MgCdS₂ [P3m1]
functional: PBEsol
low-frequency dielectric constant: 7.9

Al₃Fe [Pm3̄m]
functional: EAM (force field)
aggregate compressional wave velocity VP: 6.965 km s⁻¹
transverse sound velocity vt of the polycrystalline aggregate: 3.553 km s⁻¹
Debye characteristic temperature from elastic data: 474.9 K

Sr₂ZnWO₆ [Fm3̄m], at 2 gigapascals
functional: r²SCAN
me*: 1.67 m_e

tetragonal KNbO₃, (001) biaxial strain, ε = +1.5%
functional: GW (G0W0 from PBE)
computed band gap: 2.53 eV

InGaAl₂N₄ [P3m1]
functional: WC
reciprocal of the direction-averaged inverse hole effective mass: 0.609 m_e

InGaAl₂P₄ [R3m], (0001) biaxial strain, ε = -3%
functional: GFN1-xTB (tight binding)
lowest optical phonon frequency at Γ (imaginary shown as negative): 39.42 cm⁻¹

RuSi [F-43m]
functional: r²SCAN
remark: doubtful: the cell is unstable against strain in DFT
bulk modulus: 132 GPa

Ca₂AsH [P4/mmm]
functional: PBE
C44: 18.71 GPa
ν (Hill average): 0.210
aggregate compressional wave velocity VP: 5.388 km s⁻¹
transverse sound velocity vt of the polycrystalline aggregate: 3.263 km s⁻¹
Debye characteristic temperature from elastic data: 381.2 K

Cu₂NiMn₃O₈ [R3̄m]
functional: PBE+U
E_form: -1.56 eV atom⁻¹

Hg2SSe [P3m1], +1.2% biaxial strain in the (0001) plane
functional: MACE-MPA-0 (machine-learned potential)
strain energy per atom: 1.857 meV/atom
mean in-plane stress σ∥ (positive = tensile): 0.851 GPa

gamma-Si₃N₄ [Fd3̄m]
functional: HSE06
computed band gap: 4.67 eV
expt.: band gap = 4.8 eV (cubic spinel, powder, soft X-ray absorption and emission spectroscopy)

Mo₂SSe₂Te [Cm], -1.2% uniaxial deformation along [001]
functional: PET-OMAD-S+D3(BJ) (machine-learned potential)
strain energy per atom: 1.408 meV/atom
uniaxial stress σ (positive in tension): -2.006 GPa

MgSc₂GeO₆ [P2₁/c]
functional: r²SCAN
lowest optical phonon frequency at Γ (imaginary shown as negative): 115.8 cm⁻¹
average high-frequency dielectric constant: 4.225
n∞ (orientational average): 2.055

Ta₃Nb₃Sn₂ [Pmm2], +1% uniaxial deformation along [100]
functional: PET-OMat-S (machine-learned potential)
strain energy per atom: 0.963 meV/atom
uniaxial stress σ (positive in tension): 1.588 GPa

CdGa5P4 [R3m]
functional: PBE
E_form: -0.29 eV atom⁻¹

RuO4 [P-43n], at 1 GPa
functional: r²SCAN+D3(BJ)
reciprocal of the direction-averaged inverse hole effective mass: 3.422 m_e

Pt3Zn3Sn2 [P-6m2], +3% biaxial strain in the (0001) plane
functional: r²SCAN
remark: doubtful
electronic density of states near the Fermi level (within about 0.2 eV): 0.369 states/eV per atom

ScSbSeTe2 [R3m]
functional: LDA
GH: 29.19 GPa
E_VRH: 72.29 GPa
C11: 90.51 GPa
C12: 25.24 GPa
C13: 28.38 GPa
C33: 71.22 GPa

InS, isolated sheet, uniaxial strain of -1.5% in the sheet plane, transverse to the shortest primitive vector
functional: TPSS
ionisation energy: 6.49 eV

Ta₂VN₃ [P6̄2m]
functional: PBE
remark: doubtful
electronic density of states near the Fermi level (within about 0.2 eV): 0.210 states/eV per atom

fluorite-type LuH₂, (111) biaxial strain, ε = -0.5%
functional: r²SCAN
lowest optical phonon frequency at Γ (imaginary shown as negative): 1004 cm⁻¹

CdGeAs₂ [Amm2], (001) biaxial strain, ε = -2%
functional: PBE
a-axis length: 8.312 Å
b: 8.219 Å
c-axis lattice parameter: 12.38 Å
theoretical density: 5.260 g/cm^3
average nearest-neighbor distance ⟨dNN⟩: 2.509 Å
shortest Ge–neighbor distance in the first coordination shell: 2.439 Å
expt.: unstrained CdGeAs2 (chalcopyrite, I-42d): density = 5.6 g/cm³ (pycnometric)

RbNaTa₂O₆ [P4/mmm]
functional: PBE
bulk modulus: 189 GPa

HfZrN2 [P-6m2], +2.4% uniaxial strain along [0001]
functional: r²SCAN
electronic density of states near the Fermi level (within about 0.2 eV): 0.296 states/eV per atom